2H-carborundum (space group P6_3mc, No. 186), +0.8% isotropic strain within the (0001) plane / revPBE+D3(BJ) / calculated energy band gap: 2.44 eV; vs experiment: unstrained SiC (2H, P63mc): band gap 3.2 eV
anatase TiO2 (space group I41/amd), +3% biaxial strain in the (110) plane / DFT-PBEsol / perpendicular strain ε⊥ along the (110) normal: -3.265 %
MoH2 (space group Fm-3m) / DFT-r2SCAN / calculated energy band gap: 0.00 eV
hexagonal lithium iodide, +1.5% [11-20]/[0001] shear strain / DFT-PBEsol (remark: without LO-TO splitting) / highest optical phonon frequency at Γ: 309 1/cm; vs experiment: LiI (Fm-3m): highest zone-centre phonon 144 cm⁻¹ (film, far-infrared transmission)
rock-salt lanthanum monotelluride / DFT (LDA) / average DOS within approximately ±0.4 eV of the Fermi level: 0.603 states/eV per atom
Li4 S1 Se1 (space group P4/mmm, No. 123) / PET-OMAD-S (machine-learned potential) / bulk modulus K: 38 GPa
GaAl2P2N (space group Cm) / DFT-PBEsol (remark: without LO-TO splitting) / highest optical phonon frequency at Γ: 630 1/cm
cubic dirubidium selenide / DFT (LDA) / average volume per atom: 39.9 A^3/atom; vs experiment: volume 42.97 Å³/atom (diffraction)